According to r2SCAN+rVV10, TbCsS2 (R-3m, rhombohedral) has a m_h (∥ ab) of 0.67 m0 and a c-axis hole effective mass of 4.6 m0.
At the r2SCAN+rVV10 level, ZnTlKCl6 (P312, trigonal) shows a m_h (∥ ab) of 3.5 m0.
At the DFT (r2SCAN) level, TlHgVO5 (C2/c) shows a m_h* (7° from c) of 1.2 m0, an effective hole mass parallel to b of 1.4 m0 and a hole eff. mass (7° from bc-plane normal) of 4.1 m0.
At the r2SCAN+rVV10 level, FrLiPbS2 (C2/m) shows an effective hole mass along a direction 2° from the a axis of 1.1 m0, an effective hole mass parallel to b of 2.7 m0 and an effective mass of holes at 2° to the ab-plane normal of 25 m0.
According to r2SCAN+rVV10, GdPSe2S2 (P-1, triclinic) has an effective mass of holes at 13° to the b-axis of 0.88 m0, an effective mass of holes at 15° to the ab-plane normal of 1.6 m0 and an effective hole mass along a direction 8° from the a axis of 3.3 m0.
At the r2SCAN+rVV10 level, Bi2Se3 (P21/m, monoclinic) shows an effective hole mass parallel to b of 0.63 m0, a hole effective mass along the a axis of 0.80 m0 and a hole effective mass m_h* normal to the (001) plane of 5.1 m0. In experiments on Bi2Se3 (R-3m), the hole mass is 0.24 m_e (in the basal plane, magneto-transport).
At the DFT (r2SCAN) level, RbNa2AgO2 (Pnnm) shows a c-axis hole effective mass of 7.1 m0, a hole effective mass along the a axis of 7.5 m0 and an effective hole mass parallel to b of 23 m0.
At the DFT (r2SCAN) level, Al2MgSi6O16 (P1, triclinic) shows a hole mass 2° off the (010) normal of 7.0 m0 and a hole effective mass along the a axis of 14 m0.
At the DFT (r2SCAN) level, Pu3FeTl2O12 (C2/m, monoclinic) shows a hole mass along an axis tilted 17° from [101] of 3.2 m0, an effective hole mass parallel to b of 5.0 m0 and a hole mass along an axis tilted 15° from [10−1] of 9.9 m0.
According to DFT (r2SCAN), NaLa2BiO6 (P21/c) has an effective hole mass parallel to b of 2.5 m0, a hole eff. mass (16° from bc-plane normal) of 3.3 m0 and a m_h* (16° from c) of 22 m0.
At the DFT (r2SCAN) level, TmTbCF2 (P3m1, trigonal) shows a m_h (∥ ab) of 1.7 m0 and a c-axis hole effective mass of 15 m0.
At the DFT (r2SCAN) level, RbNiC2N2Br (I4/mmm, tetragonal) shows a m_h (∥ ab) of 10 m0 and a c-axis hole effective mass of 0.54 m0.
At the r2SCAN+rVV10 level, TiRbCl5 (Imm2, orthorhombic) shows a hole effective mass along the a axis of 2.0 m0, an effective hole mass parallel to b of 4.1 m0 and a c-axis hole effective mass of 11 m0.
According to r2SCAN+rVV10, UY2K3Te6 (C2/m, monoclinic) has a hole effective mass along the a axis of 6.5 m0 and an effective hole mass parallel to b of 6.5 m0.
At the DFT (r2SCAN) level, RbH2PO3S (Cm, monoclinic) shows an effective hole mass along a direction 10° from the a axis of 6.7 m0, an effective hole mass parallel to b of 8.2 m0 and an effective mass of holes at 10° to the ab-plane normal of 12 m0.
According to r2SCAN+U, FeSr2SbO6 (P21/c, monoclinic) has a hole effective mass m_h* normal to the (001) plane of 0.64 m0, a hole effective mass along the a axis of 1.3 m0 and an effective hole mass parallel to b of 1.3 m0.
According to r2SCAN+rVV10, PaAgFrS3 (Cmcm, orthorhombic) has a hole effective mass along the a axis of 40 m0.
At the DFT (r2SCAN) level, MoTaKO6 (P3, trigonal) shows a m_h (∥ ab) of 7.5 m0 and a c-axis hole effective mass of 14 m0.
According to r2SCAN+rVV10, La2BaSe4 (I-42d, tetragonal) has a m_h (∥ ab) of 0.74 m0 and a c-axis hole effective mass of 5.4 m0.
According to r2SCAN+rVV10, CdCa2Sb2 (Pnma, orthorhombic) has a hole effective mass along the a axis of 0.15 m0, a c-axis hole effective mass of 0.57 m0 and an effective hole mass parallel to b of 0.58 m0.
At the r2SCAN+rVV10 level, CuSrK2Cl5 (Cmc21, orthorhombic) shows a hole effective mass along the a axis of 1.7 m0 and a c-axis hole effective mass of 4.7 m0.
At the r2SCAN+rVV10 level, ordered Cs0.5Li0.5AcS2 (Cmcm, orthorhombic) shows a c-axis hole effective mass of 1.1 m0, a hole effective mass along the a axis of 3.8 m0 and an effective hole mass parallel to b of 7.7 m0.
According to DFT (r2SCAN), NbTaO5 (P21/c, monoclinic) has an effective hole mass parallel to b of 1.8 m0, a c-axis hole effective mass of 7.0 m0 and an effective hole mass m_h along the reciprocal axis a* of 22 m0.
According to DFT (r2SCAN), Pd2KS3 (R-3m, rhombohedral) has a m_h (∥ ab) of 2.3 m0 and a c-axis hole effective mass of 3.6 m0.
At the r2SCAN+U+rVV10 level, Mn2AgCl8 (P-1, triclinic) shows a hole mass along an axis tilted 20° from [10−1] of 3.4 m0 and a hole mass 6° off the (010) normal of 24 m0.
At the r2SCAN+rVV10 level, Cd2Br3F (C2/m, monoclinic) shows an effective hole mass parallel to b of 0.47 m0, an effective hole mass m_h along the reciprocal axis a* of 9.2 m0 and a c-axis hole effective mass of 37 m0.
According to DFT (r2SCAN), α-WO3 (P4/nmm, tetragonal) has a m_h (∥ ab) of 1.1 m0.
According to r2SCAN+rVV10, EuCaI4 (P2/m, monoclinic) has an effective hole mass parallel to b of 9.8 m0.
At the DFT (r2SCAN) level, Zn2NdPrSb2O2 (P4mm, tetragonal) shows a m_h (∥ ab) of 0.25 m0 and a c-axis hole effective mass of 2.1 m0.
At the r2SCAN+rVV10 level, Sc2S3-type Lu2Se3 shows an effective hole mass parallel to b of 0.65 m0, a hole effective mass along the a axis of 0.67 m0 and a c-axis hole effective mass of 0.75 m0.
At the DFT (r2SCAN) level, Ir3CoNa4S8 (R-3m, rhombohedral) shows a m_h (∥ ab) of 1.6 m0 and a c-axis hole effective mass of 1.4 m0.
At the r2SCAN+rVV10 level, Ag2CuCdBr6 (P1) shows a hole mass along an axis tilted 13° from [10−1] of 2.7 m0, a hole mass along an axis tilted 12° from [111] of 4.0 m0 and a hole mass 14° off the (010) normal of 12 m0.